Computed values

## LiSAF (space group P3̄1c)
DFT-r2SCAN results
lattice constant a: 5.059 Å
c: 10.291 Å
lab value: a = 5.084, c = 10.21 Å (LiCaAlF6 type)

## Na₂CdGe₂Se₆ (space group Cc)
revTPSS results
calculated smallest valence-to-conduction band separation at the same k-point: 1.67 eV

## Ti₂InC MAX phase
HSE06+D3 results
remark: the same as without the splitting, since it is a metal in HSE06+D3
maximum phonon frequency at Γ with the non-analytical term correction: 687 cm⁻¹

## beta-magnesium silicide
revPBE results
volume: 21.9 Å³ per atom
lab value: volume = 21.34 Å³/atom (diffraction)

## KAg₂PS₄ (space group I4̄2m)
revPBE+D3 results
E_form: -0.51 eV/atom

## Tl (space group P63/mmc)
LAK results
c33: 33.6 GPa
c44: 5.5 GPa
c66: 3.1 GPa
lab value: C33 = 54.9 GPa (α-Tl, hcp), C44 = 7.3 GPa (hexagonal, single crystal, 298 K), C66 = 2.7 GPa (hcp, 300 K)

## B33 HfPt (space group Cmcm)
OFR2 results
E_form: -1.18 eV/atom
lab value: formation enthalpy = -226 kJ/mol (experimental value quoted from Gachon et al.)

## cubic potassium niobate
DFT-HSE06 results
volume: 12.6 Å³ per atom
lab value: KNbO3 (P4mm): volume = 12.98 Å³/atom (diffraction)

## AgAsSe₂ (space group R3̄m)
revPBE+D3 results
volume: 20.4 Å³ per atom
lab value: volume = 22.54 Å³/atom (diffraction)

## wurtzite aluminum nitride
PBE0 results
bulk modulus K: 213 GPa
lab value: bulk modulus = 201 GPa (ceramic, hot pressed, 1% porosity)

## chromium germanium carbide MAX phase
B3LYP results
lattice constant a: 3.070 Å
c: 12.495 Å
lab value: a = 2.95, c = 12.08 Å (MAX phase)

## TlAgSe2 (space group P-31m)
optB88-vdW results
volume: 29.0 Å³ per atom
lab value: volume = 28.01 Å³/atom (diffraction)